Comparing methods with experiment: volume

NaGa4 (I4/mmm)
- calculated, MACE-MPA-0 (machine-learned potential): 20.95 Å³/atom
- calculated, PBEsol: 19.85 Å³/atom
- calculated, PBE: 20.93 Å³/atom
- calculated, HSE06: 20.06 Å³/atom
- calculated, LDA: 18.7 Å³/atom
- lab: 20.17 Å³/atom (diffraction)

C10H10Cl2N2 (C2/c)
- calculated, r²SCAN+rVV10: 10.06 Å³/atom
- lab: 10.44 Å³/atom (173 K, diffraction)

NiFeO(PO4) (Pnma)
- calculated, r²SCAN: 10.74 Å³/atom
- calculated, r²SCAN+U: 10.82 Å³/atom
- calculated, r²SCAN+U+rVV10: 10.72 Å³/atom
- lab: 10.75 Å³/atom (diffraction)

Zr5Pb3 (P63/mcm)
- calculated, r²SCAN0: 23.25 Å³/atom
- calculated, PBE: 23.83 Å³/atom
- calculated, HSE06: 23.25 Å³/atom
- calculated, r²SCAN: 23.62 Å³/atom
- calculated, PBEsol: 22.92 Å³/atom
- lab: 23.04 Å³/atom (diffraction)

Cs3SnTe3 (C2/c)
- calculated, HSEsol: 45.72 Å³/atom
- calculated, r²SCAN+rVV10: 45.69 Å³/atom
- lab: 45.48 Å³/atom (223 K, diffraction)

CuMn2O4 (Fd-3m)
- calculated, PBE: 10.02 Å³/atom
- lab: 10.25 Å³/atom (diffraction)

C5H9Cl4Hg2NO2 (P1)
- calculated, SevenNet-0+D3(BJ) (machine-learned potential): 13.65 Å³/atom
- calculated, r²SCAN+D3(BJ): 13.32 Å³/atom
- calculated, HSE06+D3: 13.84 Å³/atom
- lab: 13.73 Å³/atom (293 K, diffraction)

K2MnU3O11 (R-3c)
- calculated, r²SCAN+U: 14.66 Å³/atom
- lab: 14.58 Å³/atom (296 K, diffraction)

PbC4NH5S2 (P-1)
- calculated, r²SCAN+rVV10: 12.26 Å³/atom
- calculated, r²SCAN: 13.15 Å³/atom
- lab: 12.70 Å³/atom (diffraction)

C6H3KN8O9 (P-1)
- calculated, r²SCAN+rVV10: 11.01 Å³/atom
- lab: 11.84 Å³/atom (293 K, diffraction)

Na5Zr2F13 (C2/m)
- calculated, r²SCAN+rVV10: 12.98 Å³/atom
- calculated, r²SCAN: 13.21 Å³/atom
- calculated, r²SCAN0: 13.04 Å³/atom
- lab: 13.34 Å³/atom (diffraction)

C4H4N2OS (P21/c)
- calculated, r²SCAN+rVV10: 10.54 Å³/atom
- lab: 10.84 Å³/atom (100 K, diffraction)

Ba2MnMoO6 (Fm-3m)
- calculated, PET-OMat-S (machine-learned potential): 14.24 Å³/atom
- calculated, MACE-MPA-0 (machine-learned potential): 14.47 Å³/atom
- calculated, MACE-MPA-0+D3(BJ) (machine-learned potential): 14.17 Å³/atom
- calculated, PBEsol: 12.82 Å³/atom
- lab: 13.69 Å³/atom (diffraction)
- lab: 13.62 Å³/atom (diffraction)

Sr2Mn2O5 (Pbam)
- calculated, HSE06: 12.53 Å³/atom
- calculated, r²SCAN+U+rVV10: 12.44 Å³/atom
- calculated, r²SCAN: 12.46 Å³/atom
- calculated, PBE: 12.7 Å³/atom
- calculated, r²SCANh: 12.44 Å³/atom
- lab: 12.58 Å³/atom (diffraction)

EuScO3 (Pnma)
- calculated, r²SCAN: 12.63 Å³/atom
- lab: 12.59 Å³/atom (diffraction)

orthorhombic LuFeO3
- calculated, SevenNet-0 (machine-learned potential): 11.2 Å³/atom
- calculated, LDA: 9.51 Å³/atom
- calculated, PBE0: 10.95 Å³/atom
- calculated, HSE06: 11.04 Å³/atom
- calculated, r²SCAN+U: 10.96 Å³/atom
- lab: 10.94 Å³/atom (diffraction)